DFT results

Q: What does PET-OMat-S (machine-learned potential) give for CsLi2AuS2 [C2/m]?
A: The Hill shear modulus is 5.38 GPa, the E_VRH is 13.73 GPa, the largest normal-mode wavenumber at the simulation cell's Brillouin-zone center is 578.3 cm-1, the Poisson's ratio (Voigt–Reuss–Hill average) is 0.275, the polycrystalline longitudinal elastic wave velocity vl is 2.237 km s⁻¹ and the transverse wave speed cT in a polycrystalline solid is 1.246 km s⁻¹.

Task: estimate the MEAM (force field) result for Cr3Fe2 [C2/m].
Answer: Hill shear modulus 90.22 GPa, E_VRH 233.3 GPa, Poisson's ratio (Voigt–Reuss–Hill average) 0.293, polycrystalline longitudinal elastic wave velocity vl 6.415 km s⁻¹, transverse wave speed cT in a polycrystalline solid 3.471 km s⁻¹ and elastic-constant Debye temperature TD 505.5 K

Task: estimate the PET-OMAD-S (machine-learned potential) result for Sr3Ca3Au2Zn2 [Amm2].
Answer: Hill shear modulus 13.66 GPa, E_VRH 35.74 GPa, largest normal-mode wavenumber at the simulation cell's Brillouin-zone center 164.3 cm-1, Poisson's ratio (Voigt–Reuss–Hill average) 0.309, polycrystalline longitudinal elastic wave velocity vl 3.107 km s⁻¹ and transverse wave speed cT in a polycrystalline solid 1.635 km s⁻¹

Q: What does optB88-vdW give for Ge4TeSe3 [R3m]?
A: The Hill shear modulus is 22.66 GPa, the E_VRH is 56.77 GPa, the elastic constant C11 is 89.31 GPa, the elastic constant C12 is 25.15 GPa, the elastic constant C13 is 25.80 GPa and the elastic constant C33 is 39.45 GPa.

Task: estimate the MACE-MPA-0 (machine-learned potential) result for La3In4I [I4/mcm].
Answer: Hill shear modulus 27.46 GPa, E_VRH 69.91 GPa, elastic constant C11 88.23 GPa, elastic constant C12 26.96 GPa, elastic constant C13 31.93 GPa and elastic constant C33 106.8 GPa

Q: What does PET-OMat-S (machine-learned potential) give for TaV2C3 [P-62c]?
A: The Hill shear modulus is 149.3 GPa, the E_VRH is 383.1 GPa, the elastic constant C11 is 485.0 GPa, the elastic constant C12 is 170.6 GPa, the elastic constant C13 is 160.8 GPa and the elastic constant C33 is 724.8 GPa.

Q: What does PET-OMat-S (machine-learned potential) give for Sn6Ge3Pb2Si [C2]?
A: The Hill shear modulus is 21.53 GPa, the E_VRH is 54.45 GPa, the largest normal-mode wavenumber at the simulation cell's Brillouin-zone center is 302.2 cm-1 and the mixing energy relative to Sn2GeSi and Sn2GePb in the P-4m2 structure is 8.471 meV/atom.

Q: What does MACE-MPA-0 (machine-learned potential) give for Sc2AlN3 [C2/m]?
A: The Hill shear modulus is 144.6 GPa and the E_VRH is 354.2 GPa.

Q: What does PBEsol give for Cs2MgCdBr6 [P-3m1]?
A: The Hill shear modulus is 3.86 GPa, the E_VRH is 10.62 GPa, the largest normal-mode wavenumber at the simulation cell's Brillouin-zone center is 264.4 cm-1, the mixing energy relative to CsCdBr3 and CsMgBr3 in the P63/mmc structure is 1.431 meV/atom and the Poisson's ratio (Voigt–Reuss–Hill average) is 0.376.

Q: What does MACE-MPA-0 (machine-learned potential) give for Mg2SnSiN4 [P21]?
A: The Hill shear modulus is 72.46 GPa, the E_VRH is 184.8 GPa and the largest normal-mode wavenumber at the simulation cell's Brillouin-zone center is 782.7 cm-1.

Q: What does PBEsol give for MgCd4Te5 [I-4m2]?
A: The Hill shear modulus is 13.43 GPa, the E_VRH is 36.27 GPa, the elastic constant C11 is 62.74 GPa and the elastic constant C12 is 24.35 GPa.

Q: What does PET-MAD-S 1.6 (machine-learned potential) give for CdHgTe2 [P-4m2]?
A: The Hill shear modulus is 9.24 GPa, the E_VRH is 25.64 GPa, the mixing energy relative to CdTe and HgTe in the F-43m structure is 0.950 meV/atom, the Poisson's ratio (Voigt–Reuss–Hill average) is 0.388, the polycrystalline longitudinal elastic wave velocity vl is 2.749 km s⁻¹ and the transverse wave speed cT in a polycrystalline solid is 1.177 km s⁻¹.

Q: What does MACE-MPA-0 (machine-learned potential) give for CoNi3Si2 [P21/m]?
A: The Hill shear modulus is 79.26 GPa and the E_VRH is 209.2 GPa.

Q: What does MACE-MPA-0 (machine-learned potential) give for HfZrNbN3 [Imm2]?
A: The Hill shear modulus is 98.73 GPa, the E_VRH is 264.1 GPa and the Poisson's ratio (Voigt–Reuss–Hill average) is 0.337.

Q: What does PET-MAD-S 1.6 (machine-learned potential) give for BaSrGaVO6 [F-43m]?
A: The Hill shear modulus is 107.9 GPa, the E_VRH is 268.1 GPa and the largest normal-mode wavenumber at the simulation cell's Brillouin-zone center is 756.6 cm-1.

Task: estimate the PET-OMat-S (machine-learned potential) result for VMoNi4 [C2/m].
Answer: Hill shear modulus 93.65 GPa, E_VRH 244.9 GPa, Poisson's ratio (Voigt–Reuss–Hill average) 0.307, polycrystalline longitudinal elastic wave velocity vl 6.147 km s⁻¹, transverse wave speed cT in a polycrystalline solid 3.241 km s⁻¹ and elastic-constant Debye temperature TD 473.2 K

Q: What does MACE-MPA-0 (machine-learned potential) give for AgPd3 [Pm-3m]?
A: The Hill shear modulus is 43.09 GPa, the E_VRH is 116.2 GPa, the largest normal-mode wavenumber at the simulation cell's Brillouin-zone center is 181.2 cm-1, the enthalpy of mixing ΔH_mix with respect to pure Fm-3m silver and Fm-3m palladium is -25.05 meV/atom, the Poisson's ratio (Voigt–Reuss–Hill average) is 0.348 and the polycrystalline longitudinal elastic wave velocity vl is 4.085 km s⁻¹.

Q: What does PET-MAD-S 1.6 (machine-learned potential) give for Ti2HfVGe4Si4 [C222]?
A: The Hill shear modulus is 96.12 GPa, the E_VRH is 231.0 GPa, the largest normal-mode wavenumber at the simulation cell's Brillouin-zone center is 373.3 cm-1, the mixing energy relative to TiVGe2Si2 and TiHfGe2Si2 in the F222 structure is -3.099 meV/atom, the Poisson's ratio (Voigt–Reuss–Hill average) is 0.202 and the polycrystalline longitudinal elastic wave velocity vl is 6.181 km s⁻¹.

Q: What does PBE give for rock-salt AgCl [Fm-3m]?
A: The Hill shear modulus is 6.77 GPa, the E_VRH is 19.29 GPa, the elastic constant C11 is 52.67 GPa, the elastic constant C12 is 37.05 GPa, the elastic constant C44 is 6.16 GPa and the Poisson's ratio (Voigt–Reuss–Hill average) is 0.424.
Experiment gives it a shear modulus of 7.1 GPa, a Young's modulus of 20 GPa, a C11 of 59.65 GPa (single crystal, 300 K), a C12 of 36.2 GPa (single crystal, 293 K, ultrasonic), a C44 of 6.25 GPa (single crystal, 293 K, ultrasonic) and a Poisson's ratio of 0.413 (rock salt, 300 K, Hill average of single-crystal constants, ultrasonic pulse).

Task: estimate the PET-OMAD-S (machine-learned potential) result for Nb8C3N3 [C222].
Answer: Hill shear modulus 133.4 GPa, E_VRH 340.4 GPa, largest normal-mode wavenumber at the simulation cell's Brillouin-zone center 677.7 cm-1, mixing energy relative to Nb4N3 and Nb4C3 in the I4/mmm structure 0.405 meV/atom, Poisson's ratio (Voigt–Reuss–Hill average) 0.275 and polycrystalline longitudinal elastic wave velocity vl 7.286 km s⁻¹

Task: estimate the PBE+D3 result for CuAu-ordered InGaP2 [P-4m2].
Answer: Hill shear modulus 38.48 GPa, E_VRH 97.35 GPa, mixing energy relative to InP and GaP in the F-43m structure 23.84 meV/atom, Poisson's ratio (Voigt–Reuss–Hill average) 0.265, polycrystalline longitudinal elastic wave velocity vl 5.259 km s⁻¹ and transverse wave speed cT in a polycrystalline solid 2.974 km s⁻¹

Q: What does MACE-MPA-0 (machine-learned potential) give for Ta2NbCN2 [Amm2]?
A: The Hill shear modulus is 92.66 GPa, the E_VRH is 250.7 GPa, the Poisson's ratio (Voigt–Reuss–Hill average) is 0.353, the polycrystalline longitudinal elastic wave velocity vl is 5.868 km s⁻¹, the transverse wave speed cT in a polycrystalline solid is 2.798 km s⁻¹ and the elastic-constant Debye temperature TD is 414.2 K.

Task: estimate the MEAM (force field) result for fcc Cu.
Answer: Hill shear modulus 51.52 GPa, E_VRH 137.9 GPa, elastic constant C11 176.4 GPa, elastic constant C12 125.3 GPa, elastic constant C44 82.09 GPa and Poisson's ratio (Voigt–Reuss–Hill average) 0.339
Experimentally, Cu (Fm-3m) has a shear modulus of 48.3 GPa (fcc), a Young's modulus of 120 GPa (fcc), a C11 of 168.4 GPa (fcc), a C12 of 122.1 GPa (fcc), a C44 of 75.5 GPa (fcc, single crystal, 298 K) and a Poisson's ratio of 0.343 (annealed).

Task: estimate the PBE result for CdMgSSe [Pmm2].
Answer: Hill shear modulus 16.84 GPa, E_VRH 45.39 GPa, Poisson's ratio (Voigt–Reuss–Hill average) 0.347, polycrystalline longitudinal elastic wave velocity vl 4.296 km s⁻¹, transverse wave speed cT in a polycrystalline solid 2.077 km s⁻¹ and elastic-constant Debye temperature TD 233.6 K